ScPb2TaO6 in P4/mmm, tetragonal, under an applied pressure of 16 GPa | HSE06 | calculated smallest valence-to-conduction band gap at the same k-point 2.953 eV
KAlBiH in P3m1 | r2SCAN50 | calculated smallest valence-to-conduction band gap at the same k-point 3.590 eV
BaSrTi2Sn4O12 in I4mm, tetragonal | evGW0@r2SCAN | calculated smallest valence-to-conduction band gap at the same k-point 3.772 eV
phenanthrene (C14H10), under an applied pressure of 1.5 GPa | HSEsol | calculated smallest valence-to-conduction band gap at the same k-point 3.359 eV
Sr3SnTe4 in Pmm2, orthorhombic, uniaxial strain ∥ [001]: +2%, transverse dimensions constant | HSE06 | calculated smallest valence-to-conduction band gap at the same k-point 1.338 eV | total energy per atom referenced to zero strain 2.375 meV/atom | stress along the uniaxial loading direction (positive for tension) 1.058 GPa
C16H11N3 in P-1, at 3 GPa | HSE06+D3 | calculated smallest valence-to-conduction band gap at the same k-point 2.335 eV | harmonic mean of the directional hole effective masses 1.627 m₀
elemental selenium in C2/c, monoclinic | LC-ωPBE | calculated smallest valence-to-conduction band gap at the same k-point 5.937 eV; vs experiment: Se (P3221): smallest direct gap = 1.95 eV (at an unstated temperature)
ordered In0.25Ga0.75P in P3m1, trigonal | HSE06 | calculated smallest valence-to-conduction band gap at the same k-point 1.736 eV
LaSH in P-6m2, hexagonal, under an applied pressure of 12 GPa | r²SCAN | calculated smallest valence-to-conduction band gap at the same k-point 2.694 eV
Sc3Ga2Al3P8 in Cmm2, orthorhombic, -0.8% (001) biaxial strain | PBEsol | calculated smallest valence-to-conduction band gap at the same k-point 0.718 eV
C8H10Sb2 in P21/c | HSE06+D3(BJ) | calculated smallest valence-to-conduction band gap at the same k-point 0.387 eV | harmonic mean of the directional hole effective masses 0.755 m₀
Rb2SiH6 in Fm-3m, -3% biaxial strain in the (111) plane, other dimensions held | r²SCAN | calculated smallest valence-to-conduction band gap at the same k-point 3.131 eV
PbZnTe2 in R3m, rhombohedral | evGW0@r2SCAN | calculated smallest valence-to-conduction band gap at the same k-point 1.507 eV
ordered GaP0.5Sb0.5 in Pmc21, orthorhombic, lattice parameters set to Al2PSb values | PBEsol (remark: doubtful: the gap is so narrow that the bands may be crossed or inverted) | calculated smallest valence-to-conduction band gap at the same k-point 0.094 eV
MgZn2O3 in P3m1, +1.2% uniaxial strain along [11-20] | r²SCAN | calculated smallest valence-to-conduction band gap at the same k-point 1.681 eV; vs experiment: MgZn2O3 (alloy, P63mc): band gap = 3.99 eV (film, optical transmission)
B6As5Sb in Pm, -3% biaxial strain in the (100) plane | HSE06 | calculated smallest valence-to-conduction band gap at the same k-point 1.629 eV | harmonic mean of the directional hole effective masses 0.236 m₀ | total energy per atom referenced to zero strain 30.21 meV/atom | average in-plane normal stress (+ tensile, − compressive) -11.79 GPa
C12H4P2Se2 in P-1, triclinic, under an applied pressure of 6 GPa | HSEsol | calculated smallest valence-to-conduction band gap at the same k-point 0.683 eV
Pb2CdS3 in Immm, orthorhombic | LDA | calculated smallest valence-to-conduction band gap at the same k-point 1.016 eV
Mg6SnO8 in Fm-3m, +1.5% biaxial strain in the (001) plane | HSE06 | calculated smallest valence-to-conduction band gap at the same k-point 5.398 eV | total energy per atom referenced to zero strain 3.458 meV/atom | average in-plane normal stress (+ tensile, − compressive) 3.580 GPa
dolomite-type MgCdC2O6, uniaxial strain ∥ [11-20]: -4.5%, transverse dimensions constant | TASK | calculated smallest valence-to-conduction band gap at the same k-point 6.453 eV
CBr3F3Ge in C2/m, monoclinic, lattice parameters set to CCl3F3Ge values | HSE06+D3 | calculated smallest valence-to-conduction band gap at the same k-point 4.740 eV | harmonic mean of the directional hole effective masses 1.784 m₀
CsTaSb2O8 in C2/m, monoclinic, lattice parameters set to CsTaAs2O8 values | TASK | calculated smallest valence-to-conduction band gap at the same k-point 3.659 eV
FrK2NbO4 in I-42m, tetragonal, sheared by +1.5% between the [110] and [001] axes | B3PW91 | calculated smallest valence-to-conduction band gap at the same k-point 5.499 eV
R-diniobium pentoxide in C2/m, monoclinic, +0.75% (100) biaxial strain | r²SCAN | calculated smallest valence-to-conduction band gap at the same k-point 3.401 eV; vs experiment: unstrained Nb2O5 (orthorhombic, Pbam): band gap = 3.5 eV